formula & space group & theory & result & measured \\
\hline
VSnF$_{4}$ & #65 & r2SCAN+U & field gradient Vzz (Sn) 1.06 ×10²¹ V/m²; field gradient's asymmetry (Sn) 0.67; field gradient Vzz (V) -2.93 ×10²¹ V/m²; field gradient's asymmetry (V) 0.86; quadrupole coupling size (V) 3.69 MHz; highest NQR line (V) 0.728 MHz & - \\
Sc8C3S4F & R-3m & r²SCAN & field gradient Vzz (C) -0.29 ×10²¹ V/m²; field gradient's asymmetry (C) 0.67; field gradient Vzz (F) -0.91 ×10²¹ V/m²; field gradient's asymmetry (F) 0.00 & - \\
Zr2FeIn & P4/mmm & r²SCAN & field gradient Vzz (Zr) 2.09 ×10²¹ V/m²; field gradient's asymmetry (Zr) 0.00; quadrupole coupling size (Zr) 8.88 MHz; highest NQR line (Zr) 2.67 MHz; field gradient Vzz (Fe) 2.03 ×10²¹ V/m²; field gradient's asymmetry (Fe) 0.00 & - \\
GaAlSe3 & Cc & r2SCAN+rVV10 & field gradient Vzz (Ga) -5.18 ×10²¹ V/m²; field gradient's asymmetry (Ga) 0.28; quadrupole coupling size (Ga) 21.4 MHz; highest NQR line (Ga) 10.8 MHz; field gradient Vzz (Al) -1.86 ×10²¹ V/m²; field gradient's asymmetry (Al) 0.25 & - \\
C$_{12}$H$_{24}$Ca$_{2}$N$_{6}$NiO$_{24}$ & #2 & r2SCAN+U+rVV10 & field gradient Vzz (Ca) 1.71 ×10²¹ V/m²; field gradient's asymmetry (Ca) 0.63; quadrupole coupling size (Ca) 1.68 MHz; highest NQR line (Ca) 0.346 MHz; field gradient Vzz (Ni) -3.50 ×10²¹ V/m²; field gradient's asymmetry (Ni) 0.25 & - \\
InNaRb$_{2}$Br$_{6}$ & #87 & r2SCAN+rVV10 & field gradient Vzz (Rb) -2.32 ×10²¹ V/m²; field gradient's asymmetry (Rb) 0.00; quadrupole coupling size (Rb) 7.49 MHz; highest NQR line (Rb) 3.74 MHz; field gradient Vzz (Na) 0.35 ×10²¹ V/m²; field gradient's asymmetry (Na) 0.00 & - \\
MgCoSn2V3(PO4)6 & P1 & r2SCAN+U & field gradient Vzz (Mg) -2.00 ×10²¹ V/m²; field gradient's asymmetry (Mg) 0.41; quadrupole coupling size (Mg) 9.61 MHz; highest NQR line (Mg) 2.80 MHz; field gradient Vzz (Co) 9.01 ×10²¹ V/m²; field gradient's asymmetry (Co) 0.37 & - \\
BaAu2ZnSn & I-4m2 & r²SCAN & field gradient Vzz (Ba) 4.60 ×10²¹ V/m²; field gradient's asymmetry (Ba) 0.00; quadrupole coupling size (Ba) 26.2 MHz; highest NQR line (Ba) 13.1 MHz; field gradient Vzz (Zn) 3.11 ×10²¹ V/m²; field gradient's asymmetry (Zn) 0.00 & - \\
BiZnMg$_{3}$ & #11 & r²SCAN & field gradient Vzz (Zn) 5.08 ×10²¹ V/m²; field gradient's asymmetry (Zn) 0.63; quadrupole coupling size (Zn) 15.0 MHz; highest NQR line (Zn) 4.22 MHz; field gradient Vzz (Bi) 26.8 ×10²¹ V/m²; field gradient's asymmetry (Bi) 0.65 & - \\
Ti4AlAsN2 & P-6m2 & r²SCAN & field gradient Vzz (Al) -4.48 ×10²¹ V/m²; field gradient's asymmetry (Al) 0.00; quadrupole coupling size (Al) 15.9 MHz; highest NQR line (Al) 4.77 MHz; field gradient Vzz (As) -8.30 ×10²¹ V/m²; field gradient's asymmetry (As) 0.00 & - \\
BaO6PdRh & P312, trigonal & r²SCAN & field gradient Vzz (Ba) -12.6 ×10²¹ V/m²; field gradient's asymmetry (Ba) 0.00; quadrupole coupling size (Ba) 72.1 MHz; highest NQR line (Ba) 36.0 MHz; field gradient Vzz (Rh) 4.25 ×10²¹ V/m²; field gradient's asymmetry (Rh) 0.00 & - \\
Y4SiSe2S & P2/m & r²SCAN & field gradient Vzz (Si) 0.19 ×10²¹ V/m²; field gradient's asymmetry (Si) 0.02; field gradient Vzz (S) -1.19 ×10²¹ V/m²; field gradient's asymmetry (S) 0.17; quadrupole coupling size (S) 2.00 MHz; highest NQR line (S) 1.01 MHz & - \\
SrRhCuGe2 & I-4m2 & r²SCAN & field gradient Vzz (Sr) -1.83 ×10²¹ V/m²; field gradient's asymmetry (Sr) 0.00; quadrupole coupling size (Sr) 13.5 MHz; highest NQR line (Sr) 2.24 MHz; field gradient Vzz (Rh) -2.15 ×10²¹ V/m²; field gradient's asymmetry (Rh) 0.00 & - \\
SnGaAg & #129 & r²SCAN & field gradient Vzz (Sn) -5.27 ×10²¹ V/m²; field gradient's asymmetry (Sn) 0.00 & - \\
TlAgTiTe3 & P21/m & r2SCAN+rVV10 & field gradient Vzz (Tl) 6.02 ×10²¹ V/m²; field gradient's asymmetry (Tl) 0.27; field gradient Vzz (Ag) -0.80 ×10²¹ V/m²; field gradient's asymmetry (Ag) 0.67; field gradient Vzz (Ti) -2.27 ×10²¹ V/m²; field gradient's asymmetry (Ti) 0.04 & - \\
Zn2In2Ga3 & C2/m & r²SCAN & field gradient Vzz (Zn) -2.82 ×10²¹ V/m²; field gradient's asymmetry (Zn) 0.29; quadrupole coupling size (Zn) 8.31 MHz; highest NQR line (Zn) 2.45 MHz; field gradient Vzz (In) -6.91 ×10²¹ V/m²; field gradient's asymmetry (In) 0.59 & - \\
Tl$_{2}$Mg$_{5}$ & #72 & r²SCAN & field gradient Vzz (Tl) -5.87 ×10²¹ V/m²; field gradient's asymmetry (Tl) 0.27 & - \\
MoWSr$_{2}$O$_{6}$ & #14 & r2SCAN+U & field gradient Vzz (Sr) 4.08 ×10²¹ V/m²; field gradient's asymmetry (Sr) 0.46; quadrupole coupling size (Sr) 30.1 MHz; highest NQR line (Sr) 4.93 MHz; field gradient Vzz (W) 10.7 ×10²¹ V/m²; field gradient's asymmetry (W) 0.26 & - \\
AlPd$_{8}$Ge$_{2}$ & #12 & r²SCAN & field gradient Vzz (Al) 1.36 ×10²¹ V/m²; field gradient's asymmetry (Al) 0.71; quadrupole coupling size (Al) 4.83 MHz; highest NQR line (Al) 1.34 MHz; field gradient Vzz (Ge) 2.69 ×10²¹ V/m²; field gradient's asymmetry (Ge) 0.97 & - \\
disilver chromate & #121 & r²SCAN & field gradient Vzz (Ag) 4.65 ×10²¹ V/m²; field gradient's asymmetry (Ag) 0.00; field gradient Vzz (Cr) 0.14 ×10²¹ V/m²; field gradient's asymmetry (Cr) 0.00; quadrupole coupling size (Cr) 0.509 MHz; highest NQR line (Cr) 0.255 MHz & Ag2CrO4 (Pnma): field gradient asymmetry = 0.28 (for Cr, at 295 K, by nuclear magnetic resonance), quadrupole coupling = 4.1 MHz (for Cr, for ⁵³Cr, at 295 K, by nuclear magnetic resonance) \\
Ga$_{2}$BaAs$_{2}$ & #14 & r2SCAN+rVV10 & field gradient Vzz (Ba) -2.75 ×10²¹ V/m²; field gradient's asymmetry (Ba) 0.78; quadrupole coupling size (Ba) 15.7 MHz; highest NQR line (Ba) 8.61 MHz & - \\
CsCd2ScBr8 & C2/m & r2SCAN+rVV10 & field gradient Vzz (Cs) -6.26 ×10²¹ V/m²; field gradient's asymmetry (Cs) 0.76; quadrupole coupling size (Cs) 0.519 MHz; highest NQR line (Cs) 0.104 MHz; field gradient Vzz (Cd) -9.54 ×10²¹ V/m²; field gradient's asymmetry (Cd) 0.56 & - \\
CuAg$_{2}$O$_{2}$ & #71 & r2SCAN+U & field gradient Vzz (Ag) -11.5 ×10²¹ V/m²; field gradient's asymmetry (Ag) 0.48; field gradient Vzz (Cu) -2.93 ×10²¹ V/m²; field gradient's asymmetry (Cu) 0.31; quadrupole coupling size (Cu) 15.6 MHz; highest NQR line (Cu) 7.93 MHz & - \\
In$_{2}$Ni$_{4}$Sr$_{3}$ & #12 & r²SCAN & field gradient Vzz (In) 16.9 ×10²¹ V/m²; field gradient's asymmetry (In) 0.15; quadrupole coupling size (In) 315 MHz; highest NQR line (In) 52.4 MHz & - \\
Sn$_{2}$In$_{2}$Ba & #139 & r²SCAN & field gradient Vzz (Ba) 0.70 ×10²¹ V/m²; field gradient's asymmetry (Ba) 0.00; quadrupole coupling size (Ba) 4.00 MHz; highest NQR line (Ba) 2.00 MHz & - \\
TlRbSe & #11 & r2SCAN+rVV10 & field gradient Vzz (Rb) 2.56 ×10²¹ V/m²; field gradient's asymmetry (Rb) 0.87; quadrupole coupling size (Rb) 8.26 MHz; highest NQR line (Rb) 4.62 MHz; field gradient Vzz (Tl) -10.6 ×10²¹ V/m²; field gradient's asymmetry (Tl) 0.21 & - \\
TiFeGe & I4/mmm & r²SCAN & field gradient Vzz (Ti) -1.46 ×10²¹ V/m²; field gradient's asymmetry (Ti) 0.00; quadrupole coupling size (Ti) 8.69 MHz; highest NQR line (Ti) 1.86 MHz; field gradient Vzz (Fe) -2.63 ×10²¹ V/m²; field gradient's asymmetry (Fe) 0.47 & - \\
SnCs$_{2}$As$_{2}$O$_{6}$ & #164 & r²SCAN & field gradient Vzz (As) -25.5 ×10²¹ V/m²; field gradient's asymmetry (As) 0.00; quadrupole coupling size (As) 192 MHz; highest NQR line (As) 95.9 MHz; field gradient Vzz (O) 9.09 ×10²¹ V/m²; field gradient's asymmetry (O) 0.79 & - \\
Fe$_{7}$Hf$_{4}$Ge$_{6}$ & #229 & r²SCAN & field gradient Vzz (Hf) 31.9 ×10²¹ V/m²; field gradient's asymmetry (Hf) 0.05; quadrupole coupling size (Hf) 2600 MHz; highest NQR line (Hf) 557 MHz; field gradient Vzz (Ge) 5.42 ×10²¹ V/m²; field gradient's asymmetry (Ge) 0.16 & - \\
CoScB & #62 & r²SCAN & field gradient Vzz (Sc) -1.39 ×10²¹ V/m²; field gradient's asymmetry (Sc) 0.14; quadrupole coupling size (Sc) 7.41 MHz; highest NQR line (Sc) 1.58 MHz; field gradient Vzz (Co) -2.64 ×10²¹ V/m²; field gradient's asymmetry (Co) 0.17 & - \\
MnSr$_{6}$O$_{8}$ & #225 & r2SCAN+U & field gradient Vzz (Sr) 11.9 ×10²¹ V/m²; field gradient's asymmetry (Sr) 0.58; quadrupole coupling size (Sr) 87.9 MHz; highest NQR line (Sr) 14.2 MHz; field gradient Vzz (Mn) 0.00 ×10²¹ V/m² & - \\
PbLaO2Cl & P21/m & r²SCAN & field gradient Vzz (Pb) -22.9 ×10²¹ V/m²; field gradient's asymmetry (Pb) 0.64; field gradient Vzz (La) 7.15 ×10²¹ V/m²; field gradient's asymmetry (La) 0.39; quadrupole coupling size (La) 35.6 MHz; highest NQR line (La) 7.51 MHz & - \\